{"compound": "K2Se3", "space_group": "Cc, no. 9", "method": "PBE0@PBE", "calculated widest gap near the Fermi level [eV]": 1.975, "calculated gap between filled and empty levels [eV]": 1.975}
{"compound": "NiAs-type BaO", "space_group": "P6_3/mmc, no. 194", "system": "neutral oxygen vacancy, 36-atom cell", "method": "revPBE+D3(BJ)", "calculated widest gap near the Fermi level [eV]": 2.277, "calculated gap between filled and empty levels [eV]": 0.402, "measured": "undoped BaO (rocksalt, Fm-3m): band gap = 4.0 eV"}
{"compound": "Ga4As3P", "space_group": "P-43m", "method": "PBE", "calculated widest gap near the Fermi level [eV]": 0.475, "calculated gap between filled and empty levels [eV]": 0.475, "measured": "Ga4As3P (alloy, F-43m): band gap = 1.72 eV (film, photoluminescence)"}
{"compound": "Li2Sr2Mg2O5", "space_group": "P-3m1", "system": "neutral O interstitial, 33-atom cell", "method": "HSE06@PBE", "calculated widest gap near the Fermi level [eV]": 4.928, "calculated gap between filled and empty levels [eV]": 4.928}
{"compound": "In2Ga5P7", "space_group": "Imm2", "method": "TPSS", "calculated widest gap near the Fermi level [eV]": 1.316, "calculated gap between filled and empty levels [eV]": 1.316}
{"compound": "HfZr3O8", "space_group": "Amm2", "system": "neutral O vacancy (site 4 of 6), 24-atom cell", "method": "HSE06@PBE", "calculated widest gap near the Fermi level [eV]": 3.740, "calculated gap between filled and empty levels [eV]": 2.013}
{"compound": "Na3AlP2", "space_group": "C2/c", "system": "Si substituting for P, 1 in 8", "method": "PBEsol0", "remark": "doubtful", "calculated widest gap near the Fermi level [eV]": 1.404}
{"compound": "γ-Si3N4", "space_group": "Fd-3m, no. 227", "system": "neutral nitrogen vacancy, 28-atom cell", "method": "PBE", "calculated widest gap near the Fermi level [eV]": 1.273, "calculated gap between filled and empty levels [eV]": 0.000, "measured": "undoped Si3N4 (c (cubic), Fd-3m): band gap = 4.8 eV"}
{"compound": "CsCdF3", "space_group": "R-3m, no. 166", "system": "calcium substitutional on cesium, under +3% of biaxial strain in the (111) plane (on the ordered crystal's own axes), 1 in 8", "method": "HSE06", "calculated widest gap near the Fermi level [eV]": 4.548, "calculated gap between filled and empty levels [eV]": 0.000, "net spin moment of the cell [μB]": 1, "largest spin moment on one atom [μB]": 0.053}
{"compound": "R8 Si", "method": "HSE06", "calculated widest gap near the Fermi level [eV]": 0.275, "calculated gap between filled and empty levels [eV]": 0.275, "measured": "Si (diamond structure, Fd-3m): band gap = 1.12 eV"}
{"compound": "LiSbTe2", "space_group": "P-3m1, no. 164", "method": "HSE06@PBE", "calculated widest gap near the Fermi level [eV]": 0.968, "calculated gap between filled and empty levels [eV]": 0.968}
{"compound": "zincblende GaP", "system": "zinc substitutional on gallium, 1 in 16", "method": "PBE", "calculated widest gap near the Fermi level [eV]": 1.529, "calculated gap between filled and empty levels [eV]": 0.000, "measured": "undoped GaP (zinc blende, F-43m): band gap = 2.26 eV (indirect)"}